A two-dimensional (2D) nanosheet of B₂PN (in-plane ε_xx = ε_yy = -3%) was studied in r2SCAN, where its minimum optical phonon frequency ω_min at the Γ point (imaginary modes negative) equals -107.8 cm^-1.
Within PBEsol, TiHfCN [No. 6] is found to have a density of electronic states g(E) within roughly 0.4 eV on either side of the Fermi level of 0.294 states/eV per atom.
Hf₂ZrSnS₈ [No. 10] (+1.2% (001) biaxial strain) was studied in MACE-MPA-0+D3(BJ) (machine-learned potential), where its strain energy per atom equals 3.330 meV/atom and its mean biaxial stress (tension positive) equals 1.962 GPa.
Ag₂CoAl [No. 225] was studied in LDA (remark: doubtful), where its mean atomic volume equals 13.9 Å³ per atom.
TiS [No. 166] was studied in PBEsol, where its unit-cell parameter a equals 3.393 Å, its unit-cell edge length c equals 26.44 Å, its theoretical density equals 4.532 g/cm³, its mean nearest-neighbour distance equals 2.405 Å and its smallest separation between any titanium atom and another atom equals 2.344 Å. As measured, TiS (R-3m) has a = 3.417, c = 26.455 Å (diffraction). As measured, TiS (hexagonal, P63/mmc) has a density of 4.46 g/cm³ (theoretical density).
InGa3S4 [P3m1] was studied in PBE+D3(BJ), where its mean atomic volume equals 22.8 Å³ per atom.
TaMnRuAl [No. 216] was studied in LDA, where its mean atomic volume equals 13.4 Å³ per atom.
AgAlTe₂ [No. 122] (+2.25% (001) biaxial strain) was studied in SevenNet-l3i5+D3(BJ) (machine-learned potential), where its strain energy per atom equals 3.011 meV/atom and its mean biaxial stress (tension positive) equals 0.716 GPa.
Within PBEsol, Ca₂TiSnO₆ [No. 87] is found to have an ε(0) of 52.6.
CdBeSSe [No. 25] was studied in r2SCAN, where its minimum optical phonon frequency ω_min at the Γ point (imaginary modes negative) equals 85.52 cm^-1, its orientationally averaged electronic relative permittivity ε_r,∞ equals 5.750 and its long-wavelength refractive index n_∞ averaged over polarisation directions equals 2.398.
Within PBEsol, InGaAl₂N₄ [No. 82] (remark: without LO-TO splitting) is found to have a highest Γ-point phonon frequency of 704 cm^-1.
A two-dimensional (2D) nanosheet of V₂Se₃Te was studied in PBEsol (remark: doubtful), where its workfunction equals 5.01 eV.